First-principles data

With r2SCAN, we obtain for HfW2CN2 (space group P3m1) a volumetric mass density of 15.04 g/cm3, a mean nearest-neighbor separation of 2.171 Å, a lattice parameter a of 3.066 Å, a unit-cell parameter c of 7.952 Å and an average W-site bond length (6 nearest neighbors) of 2.206 Å.

With PBE, we obtain for EuAg5 (space group P6/mmm) (+1% biaxial strain in the (0001) plane) a lattice parameter a of 5.728 Å, a unit-cell parameter c of 4.656 Å, a volumetric mass density of 8.678 g/cm3, a mean nearest-neighbor separation of 2.931 Å, a d_min(Eu–first shell) of 3.307 Å and a first-shell Eu bond distance (max.) of 3.691 Å. Experiment gives unstrained EuAg5 (P6/mmm) a = 5.62, c = 4.644 Å (diffraction).

With PBEsol, we obtain for InAl2N3 (space group Cc) (-1.5% biaxial strain in the (001) plane) a CBM effective mass of 0.24 mₑ.

With PBE, we obtain for ordered Ge0.5Si0.5O2 (space group P-421m) a volumetric mass density of 5.141 g/cm3, a mean nearest-neighbor separation of 1.804 Å, a lattice parameter a of 4.354 Å, a unit-cell parameter c of 5.611 Å and an average Ge-site bond length (6 nearest neighbors) of 1.900 Å.